trigonal In5GaN6 (space group No. 157), (10-10) slab, 10.4 Å film by DFT-r2SCAN -> average distance from each atom to its closest neighbor 2.046 Å, film thickness t from the outermost nuclear positions 8.961 Å, closest atom–atom distance 1.928 Å
alpha-Ga2O3, (0001) slab, 6.7 Å film by SevenNet-0+D3(BJ) (machine-learned potential) -> surface energy γ 1.11 J/m²
tetragonal Ca4PSbO (space group No. 107), (1 0 0) slab, 6.8 Å film by DFT-PBEsol -> average distance from each atom to its closest neighbor 2.523 Å, film thickness t from the outermost nuclear positions 5.017 Å, closest atom–atom distance 2.262 Å
Hf2TiS6 (space group C2/m), sheet, 2 layers by rev-vdW-DF2 -> E_vac − E_VBM 6.34 eV
α-GeTe (space group No. 160), neutral germanium monovacancy, 32-atom cell by DFT-PBEsol (remark: doubtful) -> computed largest spacing between adjacent energy levels near the Fermi level 0.405 eV, computed E_LUMO − E_HOMO 0.000 eV [observed: undoped GeTe (distorted rock salt, R3m): band gap = 0.6 eV]
La2AlRu3 (space group R-3m) by PET-OMat-S (machine-learned potential) -> maximum phonon frequency at Γ (simulation cell) 318.7 cm-1, formation energy referenced to the Fd-3m phases of LaRu2 and LaAl2 -98.14 meV per atom
tetragonal CoNiAl2 (space group No. 123), (1 1 0) slab, 8.2 Å film by DFT-PBE -> surface energy γ 1.76 J/m²
hexagonal ordered Si0.5Ge0.25Sn0.25 (space group No. 187), neutral tin monovacancy, 32-atom cell, from the pure elements by DFT-PBE (remark: doubtful: it includes the strain energy of another functional's geometry) -> formation energy 0.75 eV
In4Sb2AsP (space group P-42m) by PET-OMAD-S (machine-learned potential) -> Voigt–Reuss–Hill shear modulus 21.80 GPa, VRH Young's modulus 56.86 GPa, maximum phonon frequency at Γ (simulation cell) 279.9 cm-1, formation energy referenced to the P-43m phases of In4AsP3 and In4Sb3As 21.98 meV per atom, ν (Hill average) 0.304, HV (empirical estimate) 3.292 GPa
CoCu2 (space group P-3m1), (0001) surface, 12.7 Å film by WC -> electronic DOS in a window of about ±0.2 eV centered on the Fermi energy 0.895 states/eV per atom, spin polarisation near the Fermi level -60.24 %, largest on-site spin moment 1.625 μB
orthorhombic ordered NbW0.5Mo1.5 (space group No. 35), (0 1 0) slab, 4.5 Å film by PET-OMat-S (machine-learned potential) -> surface energy γ 2.56 J/m²
trigonal HfNbAlC (space group No. 164), (11-20) slab, 4.8 Å film by DFT-PBE -> electronic DOS in a window of about ±0.2 eV centered on the Fermi energy 0.667 states/eV per atom
GeSi7 (space group Pm), neutral Si vacancy (site 3 of 7), 32-atom cell by DFT-r2SCAN -> average displacement of first-nearest-neighbor atoms away from the defect site -0.144 Å, maximum host-atom displacement 0.367 Å
MgBe4SSe4 (space group Imm2), P substituting for S, 1 in 5 by DFT-PBE -> net spin magnetic moment per cell 1.002 μB, largest on-site spin moment 0.265 μB
D022 NbPd3 (space group I4/mmm), (100) surface, 3.9 Å film by DFT-PBEsol -> average distance from each atom to its closest neighbor 2.605 Å, film thickness t from the outermost nuclear positions 2.323 Å, closest atom–atom distance 2.567 Å
triclinic ordered GaSb0.4P0.4As0.2 (space group No. 1) by PET-OMat-S+D3(BJ) (machine-learned potential) -> Voigt–Reuss–Hill shear modulus 38.71 GPa, VRH Young's modulus 96.44 GPa, maximum phonon frequency at Γ (simulation cell) 352.3 cm-1, formation energy referenced to the I-4 phases of Ga5P4As and Ga5Sb4As 23.43 meV per atom, ν (Hill average) 0.246, HV (empirical estimate) 5.845 GPa
2H-CdI2, ultrathin sheet, 1 layer by PBE+D3(BJ) -> conduction band minimum below the vacuum level 3.84 eV
trigonal ordered InTe0.5Se0.5 (space group No. 156), ultrathin sheet, 1 layer by rev-vdW-DF2 -> cleaving energy 0.25 J/m²
NiAs-type CrTe, (11-20) slab, 4.0 Å film by DFT-PBE -> largest on-site spin moment 4.298 μB
rhombohedral ordered InGa0.5Al0.5O3 (space group No. 146), neutral oxygen monovacancy (site 1 of 2), 40-atom cell, from the pure elements by DFT-PBE -> formation energy 4.34 eV
trigonal Cd3Se2Te (space group No. 156), arsenic substituting for selenium (site 1 of 2), 1 in 18 by DFT-r2SCAN -> a-axis length 4.423 Å, unit cell dimension c 10.93 Å, ⟨d⟩ from the doped site to its 4 NNs 2.574 Å, relative change in volume per atom -0.151 %
tetragonal LaRu2Si2 (space group No. 139), neutral ruthenium monovacancy, 25-atom cell, from the pure elements by PET-OMAD-S (machine-learned potential) -> formation energy 2.40 eV
cubic Pd (space group No. 225), neutral interstitial palladium, 27-atom cell, from the pure elements by MEAM (force field) -> formation energy 7.10 eV
BiSb3Te6 (space group Cm), neutral Te-on-Sb antisite (site 2 of 3), 30-atom cell by PBE+D3(BJ) -> average displacement of first-nearest-neighbor atoms away from the defect site 0.026 Å, maximum host-atom displacement 0.148 Å
rhombohedral ordered AlP0.75As0.25 (space group No. 160), (11-20) slab, 5.9 Å film by DFT-PBEsol -> average distance from each atom to its closest neighbor 2.356 Å, film thickness t from the outermost nuclear positions 4.518 Å, closest atom–atom distance 2.322 Å
tetragonal TiWAl6 (space group No. 123) by RPBE -> electronic DOS in a window of about ±0.4 eV centered on the Fermi energy 0.343 states/eV per atom
trigonal Zn3S2Se (space group No. 156) by PBE+D3(BJ) (remark: doubtful: it includes the strain energy of another functional's geometry) -> ΔHf -0.78 eV atom⁻¹
rhombohedral Ca2P (space group No. 166), under -1% of biaxial strain in the (0001) plane by DFT-PBE -> a-axis length 4.122 Å, unit cell dimension c 20.58 Å
Hg2ZnTe3 (space group Imm2), (010) surface, 13.3 Å film by DFT-HSE06 -> computed Eg^dir 1.338 eV
trigonal ordered Mg0.5Zn0.5Te (space group No. 156), (11-20) slab, 13.4 Å film by PET-MAD-S 1.6 (machine-learned potential) -> surface energy γ 0.30 J/m²
SnSi7 (space group Cmm2), (010) surface, 14.3 Å film, hydrogen-capped by DFT-PBEsol -> computed energy band gap 0.30 eV
alpha-quartz SiO2 (space group P3221), (0001) surface, 9.1 Å film by DFT-PBE -> E_vac − E_VBM 8.36 eV [observed: SiO2 (amorphous): ionisation energy = 9.4 eV]